Computed values

rhombohedral YSbO3 (R3m); PBEsol; cell volume per atom: 17.4 Å^3/atom
trigonal dititanium carbide (Ti2C) (P-3m1); r²SCAN+SOC; cell volume per atom: 13.3 Å^3/atom
tetragonal CaCuTeF (P4/nmm), (001)-plane biaxial strain: +0.75%; r2SCAN; cell volume per atom: 18.9 Å^3/atom
KSe (P63/mmc); optPBE-vdW; cell volume per atom: 34.6 Å^3/atom
tetragonal intermetallic BaLaPd2 (P4/mmm); r2SCAN; cell volume per atom: 27.0 Å^3/atom
AlB4P4Sb (Imm2); PBEsol; cell volume per atom: 14.3 Å^3/atom
Mg2CdZn3Te6 (P3m1); optB86b-vdW; cell volume per atom: 31.4 Å^3/atom
monoclinic ordered Sn0.25Si0.125Ge0.625 (Cm); GFN1-xTB (tight binding); cell volume per atom: 25.7 Å^3/atom
trigonal tin silicide SnSi5 (P3m1), (0001)-plane biaxial strain: +1.5%; SCAN; cell volume per atom: 22.7 Å^3/atom
orthorhombic intermetallic TiVMoCo (Imm2); SevenNet-0 (machine-learned potential); cell volume per atom: 13.9 Å^3/atom
rhombohedral CdInSbS (R3m); AM05; cell volume per atom: 30.5 Å^3/atom
triclinic C4F12P2 (P-1), under 0.5 GPa pressure; rVV10; cell volume per atom: 12.8 Å^3/atom
triclinic AuAlSeS (P-1); rMS-RPBEl; cell volume per atom: 20.8 Å^3/atom
trigonal Ge2As2Te5 (P-3m1); vdW-DF2; cell volume per atom: 32.3 Å^3/atom
trigonal tin lead selenide SnPb2Se3 (P-3m1); HISS+SOC; cell volume per atom: 28.2 Å^3/atom
hexagonal copper(II) sulphide (CuS) (P6_3mc); PET-OMat-S (machine-learned potential); cell volume per atom: 17.6 Å^3/atom [experimental value: CuS (P63/mmc): volume 16.97 Å³/atom (diffraction)]
tetragonal silver indium chloride AgInCl4 (I-4), under 3 GPa pressure; r2SCAN; cell volume per atom: 25.2 Å^3/atom
rhombohedral Sr2SCl2 (R-3m); r²SCAN+D4; cell volume per atom: 30.1 Å^3/atom
orthorhombic tantalum phosphide Ta3P5 (Cmcm), (010)-plane biaxial strain: +1.5%; PET-MAD-S 1.6 (machine-learned potential); cell volume per atom: 19.2 Å^3/atom
tetragonal Rb2SeF4Br2 (I4/mmm); PBEsol; cell volume per atom: 25.7 Å^3/atom
hexagonal Pd2Ge (P-62m), (0001)-plane biaxial strain: +2%; r2SCAN; cell volume per atom: 15.1 Å^3/atom
rhombohedral TiSiC2 (R3m), under 1.5 GPa pressure; WC; cell volume per atom: 11.7 Å^3/atom
monoclinic ordered In0.25Al0.25Ga0.5Te0.25Se0.75 (Cm), (100)-plane biaxial strain: +1.6%; PET-MAD-S 1.6+D3(BJ) (machine-learned potential); cell volume per atom: 27.9 Å^3/atom
InAl4Sb5 (I-4); LDA; cell volume per atom: 29.3 Å^3/atom
monoclinic zirconium tantalum carbide ZrTaC (C2/m); HSE06; cell volume per atom: 15.3 Å^3/atom
Sc2InAlC (P4/mmm); r2SCAN; cell volume per atom: 17.0 Å^3/atom
monoclinic ordered Mg2Ta0.5Nb0.5N3 (Cm), under 10 GPa pressure; PBEsol; cell volume per atom: 11.5 Å^3/atom
Al3PAs2 (I-4m2), at 2 GPa; r2SCAN; cell volume per atom: 21.5 Å^3/atom
hexagonal tantalum(IV) selenide (TaSe2) (P6_3/mmc); rev-vdW-DF2; cell volume per atom: 24.3 Å^3/atom [experimental value: volume 21.58 Å³/atom (diffraction)]
orthorhombic intermetallic Ta3Ru4Cu (Pmmm); HISS; cell volume per atom: 14.9 Å^3/atom
Ta3Ga (Pmmn); HSE06; cell volume per atom: 17.3 Å^3/atom
hexagonal zirconium ruthenium silicide ZrRu6Si4 (P-6m2); BEEF-vdW; cell volume per atom: 14.4 Å^3/atom